formula & space group & functional & result & experimental value \\
\hline
α-scandium & - & DFT (LDA) & mean atomic volume 22.5 Å3/atom & volume = 25.00 Å³/atom (diffraction) \\
Ba₃Bi₂TeO₉ & No. 165 & PBE0 & computed E_gap 3.82 eV & - \\